DFT results

rutile MgF2 in P42/mnm by OFR2 → lattice parameter a 4.606 Å, unit-cell parameter c 3.039 Å; vs observed: a = 4.623, c = 3.052 Å (rutile, single crystal, 298 K, single-crystal X-ray diffraction)
GdFe3(BO3)4 in R32, No. 155 by PBE+D3 (remark: D3 may have made this false) → lattice parameter a 9.610 Å, unit-cell parameter c 7.617 Å; vs observed: a = 9.52, c = 7.544 Å (297 K, diffraction)